Simulation summary

* tetragonal NbRu2Cu (P4/mmm, No. 123): r²SCAN cell parameter a 3.931 angstrom, cell length c 3.623 angstrom, crystallographic density Dx 10.64 g/cm^3, mean nearest-neighbour distance 2.673 angstrom
* tetragonal Ga2AlPAs2 (I-4m2, No. 119), P = 0.5 GPa: r²SCAN cell parameter a 3.951 angstrom, cell length c 16.75 angstrom, crystallographic density Dx 4.410 g/cm^3, mean nearest-neighbour distance 2.409 angstrom, min. Al–1NN distance 2.436 angstrom, maximum distance from Al to its first-shell neighbors 2.436 angstrom
* trigonal SrAl2Ge2O8 (P-3, No. 147): r²SCAN cell parameter a 5.314 angstrom, cell length c 7.766 angstrom, crystallographic density Dx 3.627 g/cm^3, mean nearest-neighbour distance 1.796 angstrom, average distance d_avg from Al to the 4 nearest atoms 1.752 angstrom
* rhombohedral PbSnO3 (R-3c, No. 167): PBEsol cell parameter a 5.782 angstrom, cell length c 13.96 angstrom, crystallographic density Dx 9.216 g/cm^3, mean nearest-neighbour distance 2.159 angstrom; vs lab value: PbSnO3 (phase not stated): density 8.1 g/cm³
* monoclinic Zn6S5Te (Cm, No. 8): r²SCAN cell parameter a 20.24 angstrom, b 3.902 angstrom, cell length c 6.749 angstrom, crystallographic density Dx 4.492 g/cm^3, mean nearest-neighbour distance 2.353 angstrom, lattice parameter β (conventional cell) 109.4 degrees
* cubic CaLaAuGa (F-43m, No. 216): r²SCAN cell parameter a 7.422 angstrom, crystallographic density Dx 7.241 g/cm^3, mean nearest-neighbour distance 3.214 angstrom
* monoclinic Cu2HgGeS3Se (Cm, No. 8): r²SCAN cell parameter a 7.895 angstrom, b 7.879 angstrom, cell length c 6.594 angstrom, crystallographic density Dx 5.775 g/cm^3, mean nearest-neighbour distance 2.320 angstrom, lattice parameter β (conventional cell) 126.2 degrees
* tetragonal ZrIn3 (I4/mmm, No. 139): r²SCAN cell parameter a 4.255 angstrom, cell length c 9.886 angstrom, crystallographic density Dx 8.084 g/cm^3, mean nearest-neighbour distance 3.009 angstrom, min. In–1NN distance 3.009 angstrom, maximum distance from In to its first-shell neighbors 3.261 angstrom; vs lab value: a = 4.3 Å (ZrAl3 type (DO23), room-temperature form)
* hexagonal Mg2PtAl (P6_3/mmc, No. 194): r²SCAN cell parameter a 4.353 angstrom, cell length c 8.631 angstrom, crystallographic density Dx 6.347 g/cm^3, mean nearest-neighbour distance 2.686 angstrom
* trigonal Li2TiF6 (P-31m, No. 162): r²SCAN cell parameter a 4.856 angstrom, cell length c 4.429 angstrom, crystallographic density Dx 3.227 g/cm^3, mean nearest-neighbour distance 1.908 angstrom; vs lab value: a = 4.88, c = 4.55 Å (Li2ZrF6 type, high-pressure phase)
* cubic LaAuSn (F-43m, No. 216): r²SCAN cell parameter a 6.965 angstrom, crystallographic density Dx 8.938 g/cm^3, mean nearest-neighbour distance 3.016 angstrom
* hexagonal Mg2NiSi (P6_3/mmc, No. 194): r²SCAN cell parameter a 4.092 angstrom, cell length c 8.608 angstrom, crystallographic density Dx 3.603 g/cm^3, mean nearest-neighbour distance 2.552 angstrom
* monoclinic ordered In0.5Al0.25Ga0.25P0.75As0.25 (Cm, No. 8), (010) plane strained biaxially by +1%: r²SCAN cell parameter a 8.183 angstrom, b 8.027 angstrom, cell length c 5.816 angstrom, crystallographic density Dx 4.296 g/cm^3, mean nearest-neighbour distance 2.451 angstrom, min. Al–1NN distance 2.402 angstrom
* monoclinic Ag5InF8 (C2/m, No. 12): PBEsol cell parameter a 9.687 angstrom, b 7.383 angstrom, cell length c 7.076 angstrom, crystallographic density Dx 6.135 g/cm^3, mean nearest-neighbour distance 2.202 angstrom, lattice parameter β (conventional cell) 120.4 degrees
* tetragonal Ta4AlGe (I422, No. 97): r²SCAN cell parameter a 6.287 angstrom, cell length c 5.111 angstrom, crystallographic density Dx 13.53 g/cm^3, mean nearest-neighbour distance 2.645 angstrom, average distance d_avg from Al to the 10 nearest atoms 2.663 angstrom
* MgS (P42/mnm): r²SCAN cell parameter a 6.821 angstrom, cell length c 4.066 angstrom, crystallographic density Dx 1.979 g/cm^3, mean nearest-neighbour distance 2.431 angstrom, average distance d_avg from S to the 4 nearest atoms 2.451 angstrom; vs lab value: MgS (Fm-3m): density 2.68 g/cm³ (pycnometry)
* rhombohedral ScBiS3 (R3c, No. 161), uniaxial [1-100] strain of +1.6%: HSE06 cell parameter a 6.899 angstrom, cell length c 17.73 angstrom, crystallographic density Dx 4.827 g/cm^3, mean nearest-neighbour distance 2.589 angstrom, min. Sc–1NN distance 2.554 angstrom, maximum distance from Sc to its first-shell neighbors 2.642 angstrom
* monoclinic GaAlSSe2 (Cc, No. 9), (001) plane strained biaxially by -4.5%: HSE06 cell parameter a 6.326 angstrom, b 11.16 angstrom, cell length c 6.718 angstrom, crystallographic density Dx 4.213 g/cm^3, mean nearest-neighbour distance 2.268 angstrom, min. Al–1NN distance 2.174 angstrom
* orthorhombic YInO3, P = 6 GPa: r²SCAN cell parameter a 5.780 angstrom, b 7.958 angstrom, cell length c 5.429 angstrom, crystallographic density Dx 6.695 g/cm^3, mean nearest-neighbour distance 2.145 angstrom, min. In–1NN distance 2.116 angstrom
* Ca3NSb (Pm-3m), at 3 GPa: PBEsol cell parameter a 4.732 angstrom, crystallographic density Dx 4.013 g/cm^3, mean nearest-neighbour distance 2.562 angstrom, min. Ca–1NN distance 2.366 angstrom, maximum distance from Ca to its first-shell neighbors 2.366 angstrom, dilatation ΔV/V -4.286 %; vs lab value: Ca3NSb (Pm-3m) at ambient pressure: a = 4.854 Å (powder X-ray diffraction)
* PtIr2Si4 (R-3m), at 3 GPa: r²SCAN cell parameter a 3.745 angstrom, cell length c 26.25 angstrom, crystallographic density Dx 10.81 g/cm^3, mean nearest-neighbour distance 2.425 angstrom, average nearest-neighbor distance at the 8-coordinate Ir site 2.498 angstrom
* ZnHgS2 (Pmn21), -0.75% biaxial strain in the (001) plane: HSE06 cell parameter a 3.981 angstrom, b 6.960 angstrom, cell length c 6.883 angstrom, crystallographic density Dx 5.747 g/cm^3, mean nearest-neighbour distance 2.395 angstrom, min. Zn–1NN distance 2.365 angstrom
* orthorhombic Ni5Al3 (Cmmm, No. 65), (010) plane strained biaxially by +2%: r²SCAN cell parameter a 6.721 angstrom, b 7.228 angstrom, cell length c 3.800 angstrom, crystallographic density Dx 6.737 g/cm^3, mean nearest-neighbour distance 2.442 angstrom, min. Ni–1NN distance 2.412 angstrom; vs lab value: unstrained Ni5Al3 (Cmmm): density 6.7 g/cm³
* cubic MgPt6Pd (Fm-3m, No. 225): r²SCAN cell parameter a 7.856 angstrom, crystallographic density Dx 17.83 g/cm^3, mean nearest-neighbour distance 2.777 angstrom